DFT results

a learned potential, quasi-harmonic to first order, on a structure that the potential relaxed and DFT didn't predicts that chalcopyrite CuAlS2 has an orientationally averaged coefficient of linear thermal expansion α at 300 K from a machine-learned interatomic potential of 7.8 10⁻⁶/K, a MLIP-predicted mean CLTE, 300 K to 1000 K of 8.9 10⁻⁶/K, a Grüneisen γ (300 K, ML potential) of 1.03, a thermal pressure coefficient at 300 K from a machine-learning potential of 1.98 MPa/K, an axial thermal expansivity along a at T = 300 K using a machine-learned force field of 10.4 10⁻⁶/K and a MLIP-predicted axial thermal expansion coefficient αb at 300 K of 10.4 10⁻⁶/K.

a learned potential, quasi-harmonic to first order, on a structure that the potential relaxed and DFT didn't gives chalcopyrite-type ZnGeP2 an orientationally averaged coefficient of linear thermal expansion α at 300 K from a machine-learned interatomic potential of 5.5 10⁻⁶/K, a MLIP-predicted mean CLTE, 300 K to 1000 K of 6.3 10⁻⁶/K, a Grüneisen γ (300 K, ML potential) of 0.77, a thermal pressure coefficient at 300 K from a machine-learning potential of 1.40 MPa/K, an axial thermal expansivity along a at T = 300 K using a machine-learned force field of 6.2 10⁻⁶/K and a MLIP-predicted axial thermal expansion coefficient αb at 300 K of 6.2 10⁻⁶/K. As measured, ZnGeP2 (I-42d) has a linear thermal expansion coefficient of 5 10⁻⁶/K (tetragonal, single crystal, along c).

a learned potential, quasi-harmonic to first order, on a structure that the potential relaxed and DFT didn't predicts that Ba4BiAsO (I4mm, No. 107) has an orientationally averaged coefficient of linear thermal expansion α at 300 K from a machine-learned interatomic potential of 14.3 10⁻⁶/K, a Grüneisen γ (300 K, ML potential) of 1.40, a thermal pressure coefficient at 300 K from a machine-learning potential of 1.62 MPa/K, an axial thermal expansivity along a at T = 300 K using a machine-learned force field of 18.3 10⁻⁶/K, a MLIP-predicted axial thermal expansion coefficient αb at 300 K of 18.3 10⁻⁶/K and a thermal expansion coefficient along the c axis at 300 K from a machine-learned potential of 6.4 10⁻⁶/K.

a learned potential, quasi-harmonic to first order, on a structure that the potential relaxed and DFT didn't gives tetragonal TlInSe2 (I4/mcm, No. 140) an orientationally averaged coefficient of linear thermal expansion α at 300 K from a machine-learned interatomic potential of 25.6 10⁻⁶/K, a Grüneisen γ (300 K, ML potential) of 1.71, a thermal pressure coefficient at 300 K from a machine-learning potential of 2.54 MPa/K, an axial thermal expansivity along a at T = 300 K using a machine-learned force field of 30.0 10⁻⁶/K, a MLIP-predicted axial thermal expansion coefficient αb at 300 K of 30.0 10⁻⁶/K and a thermal expansion coefficient along the c axis at 300 K from a machine-learned potential of 16.9 10⁻⁶/K. Experiment gives it a linear thermal expansion coefficient of 9.65 10⁻⁶/K (TlSe type, polycrystal, 290 K), a linear thermal expansion coefficient of 9.65 10⁻⁶/K (TlSe type, polycrystal, 290 K, one third of volume expansion coefficient) and a linear thermal expansion coefficient of 4 10⁻⁶/K (single crystal, along c, 290 K, capacitance dilatometry).